First-principles data

| Compound | Space group | Case | Method | Remark | Result | experiment |
|---|---|---|---|---|---|---|
| ordered Hf0.75Zr0.25O2 | P1 | - | HSE06, on the structure from r2SCAN, of the electrons alone, at long wavelengths | - | birefringence in HSE06 0.049; refractive index in HSE06 2.118 | - |
| LuO(OH) | P21/m | - | G0W0 from r2SCAN (with r2SCAN's spin-orbit coupling added) | - | theoretical least direct gap by G0W0 with spin-orbit coupling 6.23 eV; theoretical excess of the least direct gap over the band gap by G0W0 with spin-orbit coupling 0.05 eV | - |
| YCo6P4 | P-6m2 | - | DFT (r2SCAN) | - | volume 11.7 Å³/atom | - |
| Ga4GeSb2Te | I-4 | temperature: 300 | r2SCAN+rVV10 | - | lattice thermal conductivity in its best direction at 300 K by the Boltzmann equation in r2SCAN 14.03 W/(m K); mean lattice thermal conductivity with one isotope of each element at 300 K by the Boltzmann equation in r2SCAN 13.63 W/(m K); share of the heat-carrying phonons' scattering that is by four-phonon collisions at 300 K by the Boltzmann equation in r2SCAN 10.6 %; free path beyond which half of the heat is carried at 300 K by the Boltzmann equation in r2SCAN 125.2 nm; lattice thermal conductivity along a at 300 K by the Boltzmann equation in r2SCAN 14.03 W/(m K); lattice thermal conductivity along b at 300 K by the Boltzmann equation in r2SCAN 14.03 W/(m K) | - |
| Pd4Se | P-421c | - | DFT (r2SCAN) | - | mean ε2 of the transitions between bands from 800 to 2500 nm 42.7; mean absorption of a small sphere in water from 700 to 1350 nm 5.5 μm² per μm³; mean absorption of a small sphere in water from 400 to 700 nm 17.1 μm² per μm³ | - |
| Sn4SiSe6 | Cc | - | r2SCAN+rVV10 | - | density 4.98 g/cm³; energy above competing phases 114 meV/atom; cohesive energy 3.54 eV/atom | - |
| MgAs2O6 | P-31m | - | hybrid DFT (HSE06) | - | theoretical band gap 5.29 eV | - |
| (210) W2AlB2 surface | P4/mbm | - | DFT (r2SCAN) | - | surface energy 2.58 J/m2 | - |
| Cu2TiTe3 | C2/m | - | r2SCAN+rVV10 | - | transmittance of daylight through a film 10 nm thick 31 %; plasmonic quality −ε1/ε2 at 633 nm 0.00; reflectance at 633 nm 43 %; contrast of the reflectance between polarisations at 633 nm 2 points; redness a* less yellowness b* -0.4 | - |
| KTa2Te4 | Pmm2 | - | r2SCAN+rVV10 | - | net moment 0.00 μB/atom | - |
| LaMoO3 | Pnma | temperature: 300 | r2SCAN+U | - | share of the heat-carrying phonons' scattering that is by four-phonon collisions at 300 K by the Boltzmann equation in r2SCAN+U 8.4 %; free path beyond which half of the heat is carried at 300 K by the Boltzmann equation in r2SCAN+U 41.4 nm | - |
| K2Zn3O4 | C2/c | - | DFT (r2SCAN) | - | lattice thermal conductivity along a at 300 K by the Boltzmann equation in r2SCAN 2.14 W/(m K); lattice thermal conductivity along b at 300 K by the Boltzmann equation in r2SCAN 2.30 W/(m K); lattice thermal conductivity along c at 300 K by the Boltzmann equation in r2SCAN 3.52 W/(m K); free path beyond which half of the heat is carried at 300 K by the Boltzmann equation in r2SCAN 14.7 nm; mean lattice thermal conductivity with one isotope of each element at 300 K by the Boltzmann equation in r2SCAN 2.67 W/(m K); share of the heat-carrying phonons' scattering that is by four-phonon collisions at 300 K by the Boltzmann equation in r2SCAN 9.0 % | - |
| BaMgZn2 | Pnma | - | DFT (r2SCAN) | - | density 4.51 g/cm³; energy above competing phases 31 meV/atom; cohesive energy 1.84 eV/atom; states at Fermi level 0.49 per eV per atom | - |
| scheelite-type CaZnF4 | - | - | r2SCAN, harmonic | - | root-mean-square displacement of F along one axis at 298 K by r2SCAN 0.131 Å | - |
| pseudowollastonite-type SrGeO3 | C2/c | - | r2SCAN+rVV10 | - | density 4.39 g/cm³; energy above competing phases 11 meV/atom; cohesive energy 5.47 eV/atom | SrGeO3 (triclinic, P-1): density = 4.47 g/cm³ (direct density measurement) |
| GdO(NO3) | P-421m | - | hybrid DFT (HSE06) | - | largest atomic moment 6.87 μB; magnetisation 0.00 T; lead of parallel spins over the best other order -3 meV per magnetic atom | - |
| monoclinic Cu2GeS3 | - | - | DD-RSH-CAM with spin-orbit coupling | - | theoretical band gap 1.53 eV | band gap = 1.59 eV (exciton photoluminescence) |
| DyRu2B | Pnma | - | r2SCAN+DMFT at 600 K with a fixed double counting, paramagnetic, with an assumed rate for phonons | with mostly assumed scattering | resistivity at 600 K by DMFT 129 μΩ cm; Seebeck coefficient at 600 K by DMFT -2 μV/K | - |
| ZrZn2 | P63/mmc | - | DFT (r2SCAN) | - | energy of formation -0.37 eV/atom | ZrZn2 (Fd-3m): formation enthalpy = -148 kJ/mol (298 K) |
| ordered Mg0.125Cd0.875Te | F-43m | - | HSEsol | - | net moment 0.00 μB/atom | - |
| La4ZrN4 | R-3m | - | DFT (r2SCAN) | - | ratio of the second-greatest to the greatest of the three principal plasma energies 1; share of sunlight that a flat surface absorbs 49 %; transmittance of daylight through a film 10 nm thick 74 %; plasmonic quality −ε1/ε2 at 633 nm 0.27; reflectance at 633 nm 34 %; contrast of the reflectance between polarisations at 633 nm 22 points | - |
| V8AlC4 | C2/m | - | DFT (r2SCAN) | - | energy of formation -0.54 eV/atom | - |
| CdBeO2 | I-42d | - | DD-r2SCANH with spin-orbit coupling | - | excess of the least direct gap over the band gap by DD-r2SCANH 0.09 eV | - |
| Dy4ZnS2 | Cmcm | - | DFT (r2SCAN) | - | shear modulus 37 GPa; Young's modulus 95 GPa | - |
| Ga2AlSb3 | I-4m2 | - | r2SCAN+rVV10 | - | density 5.13 g/cm³; energy above competing phases 3 meV/atom; cohesive energy 3.25 eV/atom | - |
| (111) Fe6IrSi surface | P4/mmm | - | DFT (r2SCAN) | - | work function 4.52 eV | - |
| Y2Hf2O5S2 | I4/mmm | - | DFT (r2SCAN) | - | density 6.23 g/cm³; energy above competing phases 26 meV/atom; cohesive energy 7.13 eV/atom | - |
| cubic CdIn2S4 | - | temperature: 300, mass of: Cd, mass: 200.6 | Boltzmann equation in r2SCAN+rVV10, with Cd's mass set to 200.6 | - | mean lattice thermal conductivity at 300 K by the Boltzmann equation in r2SCAN, with one element's mass changed 5.07 W/(m K); lattice thermal conductivity in its best direction at 300 K by the Boltzmann equation in r2SCAN, with one element's mass changed 5.07 W/(m K); lattice thermal conductivity in its worst direction at 300 K by the Boltzmann equation in r2SCAN, with one element's mass changed 5.07 W/(m K); ratio of the best direction's lattice thermal conductivity to the worst's at 300 K by the Boltzmann equation in r2SCAN, with one element's mass changed 1.00; mean lattice thermal conductivity with one isotope of each element at 300 K by the Boltzmann equation in r2SCAN, with one element's mass changed 5.11 W/(m K); mean width of the phonons, as a share of their frequency, at 300 K by the Boltzmann equation in r2SCAN, with one element's mass changed 2.15 % | - |
| TbTi2Ga4 | I4/mmm | - | DFT (r2SCAN) | 4f moments left out | largest atomic moment 0.77 μB; magnetisation 0.00 T; size of the spin polarisation at Fermi level 0.00 %; lead of parallel spins over the best other order -13 meV per magnetic atom | - |
| Nb3Al2N | P4132 | (210) surface | DFT (r2SCAN) | - | surface energy 2.37 J/m2 | - |
| SmPd2Ge | Pnma | - | DFT (r2SCAN) | - | ratio of the second-greatest to the greatest of the three principal plasma energies 0.94; share of sunlight that a flat surface absorbs 46 %; transmittance of daylight through a film 10 nm thick 24 %; plasmonic quality −ε1/ε2 at 633 nm 0.00; reflectance at 633 nm 55 %; contrast of the reflectance between polarisations at 633 nm 10 points | - |
| LiNiPO4 | Cmcm | (100) surface | r2SCAN+U | perhaps lowered by a distortion | surface energy 1.01 J/m2 | - |